{"formula": "CaTiF6", "sg": "Fm-3m", "xc": "MS0", "atomic volume [Å³ per atom]": 17.8, "observed": "CaTiF6 (R-3m): volume 16.99 Å³/atom (diffraction)"}